Formula & Symmetry & System & measured & Theory & Remark & Result \\
\hline
NaLiTe & #216 & - & - & PBEsol & - & formation energy -0.91 eV atom⁻¹ \\
CoPt & #129 & - & CoPt (P4/mmm): density 15.5 g/cm³ & PBEsol & - & calculated density 16.36 g/cm³; mean distance to the closest neighbouring atom 2.522 Å; a-axis lattice constant 2.667 Å; length of lattice vector c 7.252 Å; mean bond length between the Co site and its 12 nearest neighbours 2.570 Å \\
AgBiSCl₂ & #63 & - & volume 24.02 Å³/atom (diffraction) & PET-OMAD-S (machine-learned potential) & - & volume 23.2 Å3/atom \\
TaPd & #51 & - & - & HSE06 & - & average DOS within approximately ±0.2 eV of the Fermi level 0.742 states/eV per atom; Fermi velocity averaged over the Fermi surface 4.412 10⁵ m/s \\
Sr2AsCl & R-3m & - & - & SevenNet-l3i5 (machine-learned potential) & - & min. optical phonon freq. at Γ (imag. as negative) 69.15 cm^-1 \\
GePdNi₂Si₂ & #99 & - & - & MACE-MPA-0 (machine-learned potential) & - & volume 13.6 Å3/atom \\
MnWO₄ & #2 & on the lattice of CuWO4 & unstrained MnWO4 (wolframite, monoclinic P2/c): ordered moment 4.5 μB (for Mn, 9 K, neutron diffraction) & PBEsol & doubtful: two programs disagree under PBEsol & highest spin moment of any atom 3.977 Bohr magnetons \\
PbAg₂SiS₃Se & #1 & - & - & PBEsol & without LO-TO splitting & top zone-centre optical mode 497 cm^-1 \\
CsRb₂Ir₃S₆ & #8 & +2% biaxial strain in the (001) plane & - & DD-RSH-CAM & - & calculated bandgap 2.69 eV \\
SnPbGeSi & I212121 & - & - & PBEsol & - & formation energy 0.20 eV atom⁻¹ \\
Hf₃Si₂ & #127 & - & - & revTPSS & - & calculated bandgap 0.00 eV \\
Mg₂RuH₆ & #225 & - & - & HSE06 & - & calculated bandgap 4.56 eV \\
RuAgZn₂ & #225 & - & - & PET-MAD-S 1.6 (machine-learned potential) & without LO-TO splitting & top zone-centre optical mode 193 cm^-1 \\
K₃GeSe₃ & #12 & -2.4% biaxial strain in the (010) plane & - & PBEsol & - & ε_s 8.9 \\
ordered In₀.₂Al₀.₈Sb & #44 & +3% biaxial strain in the (001) plane, other dimensions held & - & AM05 & - & calculated bandgap 0.57 eV \\
BaCaHgF₆ & #44 & - & - & HSE06 & - & conduction-band effective mass 0.73 m0 \\